r²SCAN run on GdCr3(BO3)4 in R32 finished: largest atomic magnetic moment = 6.90 μB, spontaneous magnetization = 0.96 T, magnetic energy difference ΔE = E_other − EFM (lowest-energy other order) = 1 meV per magnetic atom
r²SCAN run on TaMoN in P4/nmm finished: plasma energy ħω_p (r2SCAN) = 5.53 eV, r2SCAN square-wire resistivity ρ (w = 8 nm, T = 300 K) = 23.9 μΩ·cm, phonon-limited resistivity at 77 K from the Ziman formula (r2SCAN) = 1.71 μΩ·cm, Drude relaxation time at room temperature (r2SCAN) = 12.9 fs, temperature coefficient of resistivity (TCR) due to electron-phonon scattering at room temperature, calculated with r2SCAN = 0.386 % per K, r2SCAN electrical resistivity anisotropy ratio (max/min) = 7.36
r²SCAN run on BaZn2Ge2 in I4/mmm finished: bulk modulus = 59 GPa
r²SCAN+rVV10 run on stannite-type Cu2MgSnS4 finished: atomic volume = 20.3 A^3/atom
derived from AMSET without the carriers' screening of phonons (r²SCAN's bands fitted to HSE06's, with spin-orbit coupling), and from the phonons' Boltzmann equation (r²SCAN+rVV10) run on Rb2CuTaTe4 in Fddd finished: n-type zT_max at 600 K with κ_lat extrapolated from 300 K = 0.438
r²SCAN run on BeZnSi2As4 in I-4 finished: calculated density = 4.43 g/cm³, decomposition energy (negative if stable) = 10 meV/atom, cohesive energy per atom = 3.54 eV per atom
r²SCAN run on Gd3YO6 in R-3 finished: atomic volume = 15.6 A^3/atom
DD-r²SCANH with spin-orbit coupling run on stannite-type CuZn2InSe4 finished: theoretical energy band gap = 1.46 eV
Boltzmann equation in r²SCAN run on Nd2PbO in P4/nmm finished: wave-like tunneling fraction of the lattice thermal conductivity at room temperature from the Boltzmann transport equation with r2SCAN = 0.99 %, r2SCAN Boltzmann-equation mean phonon linewidth relative to frequency at room temperature = 0.59 %
r²SCAN run on Pt5AlP in P4/mmm finished: calculated density = 16.40 g/cm³, decomposition energy (negative if stable) = -31 meV/atom, cohesive energy per atom = 5.72 eV per atom, electronic density of states at the Fermi level N(EF) = 0.12 per eV per atom
r²SCAN run on Nb2Si in I4/mcm, (001) surface finished: γ_surf = 2.57 J/m²
r²SCAN+rVV10 run on chalcopyrite AgAlSe2 finished: atomic volume = 24.3 A^3/atom; vs experiment: volume = 23.83 Å³/atom (diffraction)
r²SCAN with spin-orbit coupling run on orthorhombic Sr2Ge finished: energy gap at the r²SCAN level with spin–orbit interaction = 0.66 eV
r²SCAN run on Mg2FeIr5B2 in P4/mbm finished: calculated density = 14.07 g/cm³, decomposition energy (negative if stable) = -52 meV/atom, cohesive energy per atom = 6.10 eV per atom, electronic density of states at the Fermi level N(EF) = 0.27 per eV per atom
r²SCAN run on Nb2Se3 in P21/m finished: G = 44 GPa, Young's modulus E = 109 GPa
r²SCAN run on Li2AuGa in F-43m finished: heat of formation = -0.53 eV per atom